| Crystal | Space group | System | observed | Functional | Remark | Result |
|---|---|---|---|---|---|---|
| Na2LaTlI6 | R3 | - | - | DFT-PBEsol | - | K0 13 GPa |
| hexagonal Ni3Sn | - | -2.4% [1-100] uniaxial strain | - | DFT-HSE06 | without LO-TO splitting | highest-frequency Γ mode without LO–TO splitting 274 cm-1 |
| Ba2Sr2P2O | I4/mmm | - | - | GAM | - | K0 44 GPa |
| ZrTi2Pd3Si3 | P3m1 | - | - | DFT-HSE06 | - | calculated energy band gap 1.1 eV |
| Sc2BiSe | R-3m, No. 166 | - | - | MS-B86bl | - | volume per atom 24 A^3/atom |
| orthorhombic perovskite BTO | - | +0.75% shear deformation between [001] and [010] | BaTiO3 (P4mm): band gap 3.3 eV (n-type) | DFT-HSE06 | - | calculated energy band gap 3.7 eV |
| ZrNbSn | I4/mmm, No. 139 | biaxially strained by +3% in the (110) plane | - | DFT-r2SCAN | - | volume per atom 22 A^3/atom |
| Hf3ZrCN3 | Pm-3m, No. 221 | biaxially strained by +1.6% in the (110) plane | - | DFT-HSE06 | - | density of electronic states g(E) within roughly 0.2 eV on either side of the Fermi level 0.223 states/eV per atom; total energy per atom referenced to zero strain 10.89 meV atom⁻¹; mean in-plane stress (negative in compression) 9.044 GPa |
| RuPt | Pmmn, No. 59 | - | - | AM05 | - | volume per atom 14 A^3/atom |
| NbMoCr2C2 | P4mm, No. 99 | - | - | DFT-r2SCAN | - | lattice constant a 3.080 Å; length of lattice vector c 7.097 Å; density 7.815 g/cm³; ⟨dNN⟩ 2.014 Å |
| Al4SbBi3 | P-43m, No. 215 | - | - | DFT-HSE06 | - | K0 48 GPa |
| Bi4S5Te | C2/m | - | - | TM | doubtful | directional harmonic mean hole mass ⟨1/mh*⟩⁻¹ 0.332 m_0 |
| CrFe2ScN | P4/mmm, No. 123 | at the lattice parameters of MoFe2ScN | - | PBEsol+DMFT | - | highest long-lived on-site d-electron moment in the paramagnetic (PM) phase 2.560 μB; largest equal-time local magnetic moment of any d shell 3.079 μB |
| ordered Cs0.5K0.5LiSe | P4mm, No. 99 | - | - | PET-MAD-S 1.6 (machine-learned potential) | - | lowest zone-center optical phonon frequency (negative if imaginary) 65.17 cm-1; mean phonon thermal conductivity κph at a temperature of 300 K 1.336 W/m-K; phonon thermal conductivity κph in the plane normal to c at room temperature 1.745 W/m-K; κph ∥ c at room temperature 0.517 W/m-K; isotropic average of the lattice thermal conductivity tensor at room temperature in the absence of isotopic disorder 1.348 W/m-K |
| YAu2Ge2 | I4/mmm, No. 139 | P = 9 GPa | - | HSEsol | - | lowest zone-center optical phonon frequency (negative if imaginary) 54.84 cm-1 |
| InAlAsBi | P2221 | - | - | DFT (LDA) | without LO-TO splitting | highest-frequency Γ mode without LO–TO splitting 320 cm-1 |
| RbCsAuBi | Ama2 | - | - | DFT-r2SCAN | - | lowest zone-center optical phonon frequency (negative if imaginary) 23.30 cm-1 |
| Y3GeTe2 | P-3m1, No. 164 | - | - | DFT-PBEsol | - | volume per atom 27 A^3/atom |
| SrCaNBr | P-3m1 | - | - | PET-OMat-S (machine-learned potential) | - | C44 28.02 GPa; Poisson's ratio (Voigt–Reuss–Hill average) 0.236; polycrystalline P-wave velocity 4.715 km/s; aggregate shear-wave velocity VS 2.771 km/s; elastic-constant Debye temperature TD 322.1 K |
| half-Heusler CuMgBi | F-43m | - | a = 6.256 Å (cubic fluorite-like) | DFT-PBEsol | - | density 7.752 g/cm³; ⟨dNN⟩ 2.743 Å; lattice constant a 6.336 Å; average of the 4 shortest interatomic distances from the Mg site 2.743 Å |
| AuInSb2 | P4/mmm, No. 123 | - | - | MS2 | - | ΔHf 0.1 eV/atom |
| LuSbO3 | R3m, No. 160 | - | - | DFT-PBEsol | - | conduction-band effective mass 0.66 m_0 |
| yttrium dicarbide | P6/mmm, No. 191 | - | YC2 (I4/mmm): volume 13.95 Å³/atom (diffraction) | MACE-MPA-0 (machine-learned potential) | - | volume per atom 10 A^3/atom |
| InBiO4 | Cmmm, No. 65 | biaxially strained by +1.5% in the (001) plane | - | DFT-PBEsol | - | volume per atom 14 A^3/atom |